Calculated properties

Ag4Te3SeS2 in Cm; DFT-r2SCAN; D(E) averaged from about 0.4 eV below to about 0.4 eV above EF: 0.382 states/eV per atom; mixing energy relative to Ag2Te2S and Ag2Se2S in the C2/m structure: -1.159 meV atom⁻¹
K2Sn3Te5 in C2/m, (100) surface, 13.6 Å film; DFT-HSE06; calculated VBM–CBM gap: 0.65 eV
ScPd2Ga in Fm-3m, (110) surface, 6.7 Å film; DFT-r2SCAN; electron work function: 4.12 eV
LaTi3O7 in P21/m; mBEEF (remark: doubtful: the average over energy may be far from the value at the Fermi level itself, and can even change the other way); D(E) averaged from about 0.4 eV below to about 0.4 eV above EF: 0.267 states/eV per atom
Ca2RuRhO6(110) in C2/m, 8.9 Å thick film; DFT-PBEsol (remark: doubtful); total magnetic moment per atom: 0.02 μB/atom
Ti3SnC in Cmcm, neutral Sn vacancy, 30-atom cell; HISS; D(E) averaged from about 0.4 eV below to about 0.4 eV above EF: 0.500 states/eV per atom
Nb6Mn5Ru in Immm, neutral Mn vacancy (site 1 of 3), 24-atom cell; DFT-r2SCAN; D(E) averaged from about 0.4 eV below to about 0.4 eV above EF: 0.454 states/eV per atom
TaSe2 (tantalum diselenide) in R-3m, freestanding sheet, 4 layers thick; LDA+SOC; electron work function: 4.98 eV [measured: TaSe2 (P63/mmc): work function = 5.5 eV (film, 4 layers, in-situ ultraviolet photoemission)]
FeF2 in Pa-3; DFT-PBEsol; largest local magnetic moment (spin contribution): 3.547 μ_B [measured: FeF2 (P42/mnm): ordered moment = 4 μB (for Fe, 23 K)]
Mg4Au3Ga(110) in P4/mmm, 4.6 Å thick film; PET-OMat-S (machine-learned potential); surface energy σ: 0.73 J m-2
tetradymite-type Bi2Te2Se in R-3m, Si substituting for Bi, 1 in 14; MACE-MPA-0+D3(BJ) (machine-learned potential); energy of substitution: 1.02 eV
BaCo2N2(101) in I4/mcm, 10.0 Å thick film; vdW-DF2; D(E) averaged from about 0.2 eV below to about 0.2 eV above EF: 0.496 states/eV per atom